DFT results

vdW-DF3-opt1 gives tetragonal NiPdCu4Zn6 (I4/mmm, no. 139) a density of states within about 0.4 eV of the Fermi level of 0.326 states/eV per atom.
PBEsol gives tetragonal Ba2CoOsO6 (I4/mmm, no. 139) (remark: not the ground state) a density of states within about 0.4 eV of the Fermi level of 0.669 states/eV per atom, a spin polarisation near the Fermi level of 7.88 % and a largest spin moment on one atom of 2.545 μB.
r2SCAN+rVV10 predicts that cubic silicon ditelluride (SiTe2) (Pa-3, no. 205) (+0.8% uniaxial strain along [111]) has a density of states within about 0.4 eV of the Fermi level of 0.556 states/eV per atom.
HSEsol gives Hf2NbVN4 (P-1) (P-1 order with 80% unlike pairs) a density of states within about 0.4 eV of the Fermi level of 0.117 states/eV per atom.
optB88-vdW gives tetragonal Ca2ScIn9 (I4/mmm, no. 139) a density of states within about 0.4 eV of the Fermi level of 0.488 states/eV per atom.
HSE06 predicts that monoclinic Ca2Ag7AuP4 (Pm, no. 6) (+2.4% biaxial strain in the (001) plane, other dimensions held) has a density of states within about 0.4 eV of the Fermi level of 0.100 states/eV per atom.
LDA predicts that Mg2FeO4 (Cmmm) (spins up-up-down) has a density of states within about 0.4 eV of the Fermi level of 0.489 states/eV per atom, a spin polarisation near the Fermi level of -32.50 % and a largest spin moment on one atom of 1.629 μB.
vdW-DF2 predicts that monoclinic ordered PdTe0.5Se1.5 (Pc, no. 7) (+0.75% biaxial strain in the (010) plane) has a density of states within about 0.4 eV of the Fermi level of 0.575 states/eV per atom.
LDA gives PuTl3 (Pm-3m) (+4.5% biaxial strain in the (111) plane, other dimensions held) a density of states within about 0.4 eV of the Fermi level of 1.938 states/eV per atom, an energy relative to the unstrained cell of 41.61 meV/atom and a mean in-plane stress, positive in tension of 5.204 GPa.
AM05 gives monoclinic Sc2CrMnCSi2 (Cm, no. 8) (Cm order with 33% unlike pairs) a density of states within about 0.4 eV of the Fermi level of 0.609 states/eV per atom, a spin polarisation near the Fermi level of 10.64 % and a largest spin moment on one atom of 0.940 μB.
TPSS predicts that trigonal Hf3TaSe8 (P-3m1, no. 164) has a density of states within about 0.4 eV of the Fermi level of 0.247 states/eV per atom.
WC gives tetragonal FeNi9Cu2 (P4/mmm, no. 123) (+2.4% uniaxial strain along [001]) a density of states within about 0.4 eV of the Fermi level of 1.202 states/eV per atom, a spin polarisation near the Fermi level of -49.59 % and a largest spin moment on one atom of 2.775 μB.
HSE06 predicts that orthorhombic Ti6TaAl5 (Cmmm, no. 65) has a density of states within about 0.4 eV of the Fermi level of 0.521 states/eV per atom.
optPBE-vdW gives orthorhombic Lu9ZnGa2 (Cmmm, no. 65) (on the lattice of Y9ZnGa2) a density of states within about 0.4 eV of the Fermi level of 1.094 states/eV per atom.
r2SCAN predicts that tetragonal Ru3Ni3GeSi5 (P4mm, no. 99) has a density of states within about 0.4 eV of the Fermi level of 0.409 states/eV per atom.
r2SCAN predicts that tetragonal CaFeCoSiGe (P4mm, no. 99) has a density of states within about 0.4 eV of the Fermi level of 0.519 states/eV per atom, a spin polarisation near the Fermi level of -4.08 % and a largest spin moment on one atom of 2.462 μB.
HSE06 gives rhombohedral Pd4In3 (R-3, no. 148) (+0.75% uniaxial strain along [1-100]) a density of states within about 0.4 eV of the Fermi level of 0.290 states/eV per atom, an energy relative to the unstrained cell of 0.143 meV/atom and a uniaxial stress, positive in tension of 0.496 GPa.
HSE06 predicts that trigonal WSi7C8 (P3m1, no. 156) has a density of states within about 0.4 eV of the Fermi level of 0.090 states/eV per atom.
HSE06 gives Ag2Zn2F7 (C2/m) (remark: doubtful: the average over energy may be far from the value at the Fermi level itself, and can even change the other way) a density of states within about 0.4 eV of the Fermi level of 0.261 states/eV per atom.
As measured, Co2FeSi (L2_1 full Heusler, Fm-3m) has an ordered moment of 2.6 μB (for Fe, 300 K, XMCD at L2). r2SCAN gives Co2FeSi (P42/mmc) a density of states within about 0.4 eV of the Fermi level of 0.382 states/eV per atom, a spin polarisation near the Fermi level of -20.31 % and a largest spin moment on one atom of 3.124 μB.
TASK predicts that trigonal In2Sb4N3P3 (P3m1, no. 156) has a density of states within about 0.4 eV of the Fermi level of 0.333 states/eV per atom.
SCAN+rVV10 gives trigonal ZrPt3Se5Te3 (P3m1, no. 156) a density of states within about 0.4 eV of the Fermi level of 0.277 states/eV per atom.
LDA gives orthorhombic Ti3TaCo4Al4 (Pmm2, no. 25) a density of states within about 0.4 eV of the Fermi level of 1.021 states/eV per atom.
r2SCAN predicts that VCoGe (Pnma) has a density of states within about 0.4 eV of the Fermi level of 0.777 states/eV per atom.